{"compound": "orthorhombic barium gallium germanide Ba₃Ga₂Ge₂", "space_group": "Immm", "system": "lattice parameters set to Ba₃Al₂Ge₂ values", "method": "PET-MAD-S 1.6 (machine-learned potential)", "shear modulus (VRH average) [GPa]": 21.34, "E_VRH [GPa]": 52.61, "Voigt-Reuss-Hill Poisson ratio ν_VRH": 0.233, "speed of sound (longitudinal, polycrystalline) [km/s]": 3.442, "polycrystalline shear wave velocity [km/s]": 2.031, "Θ_D (elastic) [K]": 211.1}
{"compound": "monoclinic Ti₃ZrS₃Se₅", "space_group": "Cm", "system": "at 4 gigapascals", "method": "r2SCAN+D3(BJ)", "volume [Å³ per atom]": 19.9}
{"compound": "tetragonal Hf-Co-In compound Hf₂CoIn", "space_group": "P4/mmm", "method": "r2SCAN+SOC", "net magnetization [μB per atom]": 0.34}
{"compound": "tetragonal Ni-In-Sn compound Ni₂InSn₃", "space_group": "P4̄m2", "method": "AM05", "remark": "doubtful: it includes the strain energy of another functional's geometry", "total-energy difference E − E(ordered Pn3̄m) [meV per atom]": 1.599}
{"compound": "Mg3Hg2Se2Te3", "space_group": "Imm2", "method": "MACE-MPA-0 (machine-learned potential)", "incompressibility [GPa]": 35}
{"compound": "rhombohedral HgZn₃S₂Se₂", "space_group": "R3m", "method": "MACE-MPA-0 (machine-learned potential)", "enthalpy of formation [eV per atom]": -0.59}
{"compound": "tetragonal strontium hafnium niobium selenide Sr₂HfNbSe₆", "space_group": "P4/mmm", "method": "optB86b-vdW", "reflectivity R(λ = 589 nm) [%]": 36.35, "n(589 nm)": 2.240, "extinction coefficient k at 589 nm": 1.892, "n(193 nm)": 1.781, "extinction coefficient k at 193 nm": 1.583}
{"compound": "rocksalt AlN", "system": "+1.5% [001] uniaxial strain", "method": "CHGNet 0.3.0+D3(BJ) (machine-learned potential)", "volume [Å³ per atom]": 8.2, "expt.": "unstrained AlN (P63mc): volume = 10.43 Å³/atom (diffraction)"}
{"compound": "tetragonal AgAuZnSiS₄", "space_group": "I4̄", "method": "HLE16", "hole effective mass (harmonic mean over directions) [m_0]": 1.335}
{"compound": "rhombohedral Cd₂Hg₅S₄Se₃", "space_group": "R3m", "method": "DFT-PBEsol", "enthalpy of formation [eV per atom]": -0.29}
{"compound": "monoclinic Ag₄SnGeS₆", "space_group": "Cm", "system": "at 8 gigapascals", "method": "SOGGA", "remark": "doubtful: the gap is so narrow that the bands may be crossed or inverted", "calculated minimum vertical band gap [eV]": 0.362}
{"compound": "trigonal hafnium platinum telluride Hf₃PtTe₈", "space_group": "P3̄m1", "method": "DFT (LDA)", "remark": "doubtful: it includes the strain energy of another functional's geometry", "enthalpy of formation [eV per atom]": -0.70}
{"compound": "rhombohedral thallium copper indium chloride TlCu₂InCl₆", "space_group": "R3̄", "method": "DFT-r2SCAN", "enthalpy of formation [eV per atom]": -1.00}
{"compound": "hexagonal Cd-Au-Ga compound CdAu₂Ga", "space_group": "P6₃/mmc", "method": "DFT-r2SCAN", "average DOS within approximately ±0.2 eV of the Fermi level [states/eV per atom]": 0.194}
{"compound": "LaYSbBi", "space_group": "R3m", "system": "-2% uniaxial strain along [11-20]", "method": "r2SCAN+D3(BJ)-ATM+SOC", "average DOS within approximately ±0.2 eV of the Fermi level [states/eV per atom]": 0.138}
{"compound": "monoclinic ScB₃N₄", "space_group": "Cm", "method": "GFN1-xTB (tight binding)", "Θ_D (elastic) [K]": 648.0}